1. gold manganese selenide (Au4MnSe4) (space group I-42m, No. 121): r²SCAN calculated band-gap energy 0.00 eV
2. SrAuO2 (space group C2/m), -0.5% uniaxial strain along [010]: mBJ (remark: doubtful) conduction-band effective mass 0.70 m_e
3. YMnPtP2 (space group I-4m2): GGA-PBEsol density 8.955 g/cm³, average nearest-neighbor distance ⟨dNN⟩ 2.457 Å, a 3.912 Å, c 9.713 Å, average distance from the Pt site to its 4 nearest neighbors 2.334 Å
4. Cu7Al intermetallic (space group Fm-3m, No. 225): r2SCAN+SOC atomic volume 11.8 Å³/atom
5. gallium aluminum antimonide (GaAlSb2) (space group P3m1, No. 156): GW (G0W0@r2SCAN) calculated smallest direct gap 1.043 eV
6. Nb4Mo (space group I4/m): r²SCAN a 7.337 Å, c 3.245 Å, density 8.889 g/cm³, average nearest-neighbor distance ⟨dNN⟩ 2.787 Å
7. molybdenum sulfide (MoS2) (space group P-6m2, No. 187): HSE06+D3(BJ) optical absorption threshold at 10 per micron 2.272 eV, R at 589 nm 36.41 %, optical constant n at 589 nm 4.041, k at 589 nm 0.093, optical constant n at 193 nm 2.270, k at 193 nm 2.485 [observed: MoS2 (molybdenite, P63/mmc): refractive index = 4.7 (at 589.3 nm)]
8. barium niobium tin oxide (Ba3Nb2SnO9) (space group P-3m1, No. 164): DFT-LDA density of states within about 0.4 eV of the Fermi energy 0.285 states/eV per atom
9. barium yttrium silver oxide (Ba2YAgO4) (space group P4/mmm, No. 123): HSE calculated band-gap energy 3.24 eV
10. manganese oxide (MnO) (space group Cm, No. 8), under 2 GPa pressure: PET-OMat-S (machine-learned potential) (remark: doubtful) atomic volume 14.0 Å³/atom [observed: MnO (Fm-3m) at ambient pressure: volume = 10.96 Å³/atom (diffraction)]
11. indium telluride (In2Te) (space group Fmm2, No. 42), +5.4% [100]/[010] shear strain: MS-PBEl density of states within about 0.2 eV of the Fermi energy 0.318 states/eV per atom, avg. Fermi velocity vF 7.148 10⁵ m/s
12. Fe2Pt2PdNi intermetallic (space group P4mm, No. 99): PET-OMat-S (machine-learned potential) bulk modulus B 189 GPa
13. Ir3Al intermetallic (space group I4/mcm, No. 140), under 15 GPa pressure: r²SCAN R at 589 nm 59.57 %, optical constant n at 589 nm 3.896, k at 589 nm 3.817, optical constant n at 193 nm 1.571, k at 193 nm 1.988
14. K2LiGaF6 (space group Fm-3m): PBEsol+D3(BJ) (remark: doubtful) harmonic mean of the directional hole effective masses 2.760 m_e
15. S2 Se2 Sn5 Te1 (space group R3m, No. 160): PET-OMat-S (machine-learned potential) atomic volume 27.7 Å³/atom
16. As1 C2 Sn1 Ta4 (space group P-6m2, No. 187): GGA-PBEsol bulk modulus B 205 GPa